MgZrRu2 (#225)
functional: GGA-PBE
atomic volume: 16.3 Å^3/atom

BaBeSi2O6 (#4)
functional: r²SCAN
atomic volume: 12.1 Å^3/atom

DyAgS2 (P-3m1)
functional: vdW-DF3-opt2
atomic volume: 21.0 Å^3/atom

BaTi2O5 (barium dititanate) (#5)
functional: HSE
theoretical energy gap: 3.68 eV
expt.: band gap = 3.4 eV (single crystal, optical absorption edge)

Mg10Ni5O16 (#139)
functional: r2SCAN+U
largest atomic magnetic moment: 1.58 Bohr magnetons
magnetization: 0.00 T
spin polarization ratio at the Fermi energy (absolute value): 0.0 %
lowest energy among non-FM spin configurations, referenced to FM: -6 meV per magnetic atom

YPaO4 (#166)
functional: HSE
theoretical energy gap: 4.95 eV

Fe6ZnGa (R-3m)
functional: r²SCAN
atomic volume: 12.2 Å^3/atom

Rb2AgLuCl6 (#225)
functional: HSE
atomic volume: 30.1 Å^3/atom